Simulation summary

Within HSE, TiZnPb2 [P4/mmm] is found to have a volume of 22.0 Å³ per atom.

Pd2PtC2 [C2] (-4.5% biaxial strain in the (010) plane) was studied in GGA-PBEsol, where its volume equals 11.9 Å³ per atom.

Within r²SCAN, TiMoGe [Pnma] (at 5 GPa) is found to have a volume of 15.4 Å³ per atom.

Within PET-OMAD-S (machine-learned potential), Pb5STe2Se2 [No. 44] is found to have a volume of 29.9 Å³ per atom.

PtCoNi2B4 [No. 6] was studied in DFT-LDA, where its volume equals 8.3 Å³ per atom.

Within PET-OMat-S (machine-learned potential), CdGeAs2 [No. 115] is found to have a volume of 26.6 Å³ per atom.

Pb2Zn3Te5 [No. 160] (3 GPa) was studied in PET-OMAD-S+D3(BJ) (machine-learned potential), where its volume equals 30.2 Å³ per atom.

cubic LaTiO3 [Pm-3m] (at 16 GPa) was studied in PET-MAD-S 1.6 (machine-learned potential), where its volume equals 11.2 Å³ per atom. In experiments on LaTiO3 (Pm-3m) at ambient pressure, the volume is 12.05 Å³/atom (diffraction).

CdScAlS2Te2 [No. 5] was studied in PET-OMat-S (machine-learned potential), where its volume equals 30.7 Å³ per atom.

Within optB88-vdW, NbZn2In [No. 123] is found to have a volume of 17.0 Å³ per atom.

WCo4Al5 [P4/mmm] was studied in HISS (remark: doubtful), where its volume equals 12.2 Å³ per atom.

Pb6S5Se [No. 12] (under uniaxial strain of +0.8% in the [100] direction) was studied in HSE, where its volume equals 27.1 Å³ per atom.